With DFT (PBE), we obtain for Co₃Ni₂Si₁₀ (space group C2/m) ((001) plane strained biaxially by +2.4%, remaining dimensions unchanged) a nearest-neighbor distance averaged over all atoms of 2.339 Å, a min. Ni–1NN distance of 2.370 Å and a first-shell Ni bond distance (max.) of 2.395 Å.
With DFT (PBEsol), we obtain for In₃GaAl₂Sb₆ (space group P4̄m2) a bulk modulus of 48 GPa.
With GFN1-xTB (tight binding), we obtain for 3C-SiC (space group F-43m) (at 4 GPa) an average volume per atom of 11 Å^3/atom. In experiments on SiC (F-43m) at ambient pressure, the volume is 10.35 Å³/atom (diffraction).
With DFT (LDA), we obtain for V₃S₄Se₂ (space group P3̄m1) a net spin moment of 0.1 μB/atom.
With DFT (PBE), we obtain for LiInS2 (space group Pna21) (+2.25% shear strain between [100] and [010]) a strain energy of 0.633 meV per atom and a shear component of the stress tensor of 0.386 GPa.
With DFT (r2SCAN), we obtain for Hg2SSe (space group P-4m2) (+0.5% uniaxial strain along [001]) an average volume per atom of 28 Å^3/atom.
Calculations on LiInSe₂ (space group P4/mmm) with DFT (PBE) yield a near-Fermi-level density of states (DOS, window half-width ≈ 0.2 eV) of 0.495 states/eV per atom, a mean Fermi velocity ⟨v_F⟩ of 2.894 10⁵ m/s and a total energy with respect to the Pna21 structure of 185.5 meV per atom.
Calculations on AuCu9In2 (space group Cmmm) (at 6 GPa) with AM05 yield a near-Fermi-level density of states (DOS, window half-width ≈ 0.4 eV) of 0.308 states/eV per atom.
With DFT (PBE), we obtain for ordered PbSe₀.₅Te₀.₅ (space group R3̄m) an average volume per atom of 33 Å^3/atom.
With DFT (PBEsol), we obtain for a nanosheet of ScFeCl₆ a length of lattice vector a of 6.192 Å, a nearest-neighbor distance averaged over all atoms of 2.389 Å, a z_max − z_min of the atomic positions of 2.777 Å, a min. Fe–1NN distance of 2.377 Å and a first-shell Fe bond distance (max.) of 2.377 Å.
Calculations on a nanosheet of ordered W₀.₅Mo₀.₅O₂ with DFT (LDA) yield a theoretical minimum direct energy gap of 1.623 eV.
Calculations on La₃Ag₃Si₂Ge (space group P6̄) (under biaxial strain of +0.5% in the (0001) plane) with DFT (PBEsol) yield an average volume per atom of 22 Å^3/atom.
Calculations on ordered GdSe₀.₅Te₀.₅ (space group R3̄m) with SevenNet-l3i5 (machine-learned potential) yield a modulus of rigidity (Hill average) of 21.94 GPa, a VRH-averaged elastic modulus E of 58.63 GPa, a polycrystalline Poisson's ratio ν (Hill average) of 0.336, a polycrystalline P-wave velocity of 3.371 km/s, an isotropic aggregate V_S of 1.674 km/s and a θ_D^el of 185.0 K.
With DFT (PBEsol), we obtain for Cr (space group Im3̄m) an average volume per atom of 11 Å^3/atom. In experiments on Cr (Im-3m), the volume is 11.99 Å³/atom (diffraction).
Calculations on Ca2HgH6 (space group I4/mmm) with PET-OMAD-S (machine-learned potential) yield an E_form of -0.3 eV atom⁻¹.
Calculations on Li₃V₃NbO₈ (space group R3̄m) with DFT (PBE) (remark: not the ground state) yield a ρ of 4.322 g/cm³, a nearest-neighbor distance averaged over all atoms of 2.060 Å, a length of lattice vector a of 5.911 Å, a cell length c of 15.03 Å and an average distance from the V site to its 6 nearest neighbors of 2.062 Å.
With DFT (PBEsol), we obtain for HfTa₂Ge₆ (space group C222) (under biaxial strain of -3% in the (100) plane) an average volume per atom of 15 Å^3/atom.
With DFT (PBE), we obtain for a sheet of VNbS4 a WF of 6.2 eV.
Calculations on rock-salt ScN (space group Fm-3m) (-0.8% uniaxial strain along [110]) with DFT (PBEsol) yield an average volume per atom of 11 Å^3/atom. Measurements on unstrained ScN (Fm-3m) find a volume of 10.94 Å³/atom (diffraction).
With DFT (PBEsol), we obtain for ordered BaZr₀.₅Ti₀.₅O₃ (space group P4mm) (under biaxial strain of -3% in the (001) plane) a strain along the (001) plane normal of 3.074 %.
Calculations on ordered Mg₀.₅Zn₀.₅Se (space group R3m) with HSE06@PBE yield a theoretical minimum direct energy gap of 2.770 eV.
Calculations on ordered Cd₀.₅Zn₀.₅S₀.₇₅Se₀.₂₅ (space group P3m1) with DFT (PBE) yield a lowest Γ-point phonon frequency excluding acoustic modes (imaginary reported as negative) of 35.60 cm^-1.
With DFT (LDA), we obtain for PtNiCu₃ (space group R3m) (under biaxial strain of +1% in the (0001) plane) a net spin moment of 0.1 μB/atom.
With DFT (PBEsol), we obtain for LaYO3 (space group P3m1) (+3% biaxial strain in the (0001) plane) a length of lattice vector a of 3.893 Å, a cell length c of 5.697 Å, a ρ of 6.126 g/cm³, a nearest-neighbor distance averaged over all atoms of 2.316 Å, a min. La–1NN distance of 2.367 Å and a first-shell La bond distance (max.) of 2.602 Å.
With DFT (PBEsol), we obtain for ordered In₀.₁₂₅Al₀.₈₇₅ (space group P4/mmm) a lowest Γ-point phonon frequency excluding acoustic modes (imaginary reported as negative) of 92.54 cm^-1.
With SevenNet-l3i5+D3(BJ) (machine-learned potential), we obtain for rock-salt ZnO (space group Fm-3m) (-1% uniaxial strain along [110]) a strain energy of 0.584 meV per atom and a uniaxial tensile stress (negative in compression) of -1.894 GPa.
Calculations on La₂RuAlO₆ (space group P4/mmm) (4 GPa) with hybrid DFT (HSE06) (remark: doubtful) yield a net spin moment of 0.1 μB/atom.
With DFT (PBEsol), we obtain for La2ScAlO6 (space group R-3) (-0.8% biaxial strain in the (0001) plane) a theoretical E_gap of 4.4 eV.
With MACE-MPA-0+D3(BJ) (machine-learned potential), we obtain for NbS₂Cl₂ (space group C2/m) (uniaxially strained by -2.4% along [001]) a strain energy of 1.811 meV per atom and a uniaxial tensile stress (negative in compression) of -1.178 GPa.
With PW91, we obtain for AuAgZn₂ (space group Fm3̄m) a near-Fermi-level density of states (DOS, window half-width ≈ 0.2 eV) of 0.244 states/eV per atom and a mean Fermi velocity ⟨v_F⟩ of 14.11 10⁵ m/s.
With PET-OMAD-S (machine-learned potential), we obtain for Cu2SnS3 (space group Cm) (Cm order) an E_form of -0.3 eV atom⁻¹. Experimentally, Cu2SnS3 (Cc) has a formation enthalpy of -263.8 kJ/mol, or -0.4557 eV/atom (powder, measured enthalpy of 2CuS + SnS reaction).
Calculations on ordered BaZr₀.₅Ti₀.₅Se₃ (space group Pmm2) (6 GPa) with DFT (PBE) (remark: doubtful: the k-mesh, or the interpolation on it, may be too coarse) yield a near-Fermi-level density of states (DOS, window half-width ≈ 0.2 eV) of 0.126 states/eV per atom.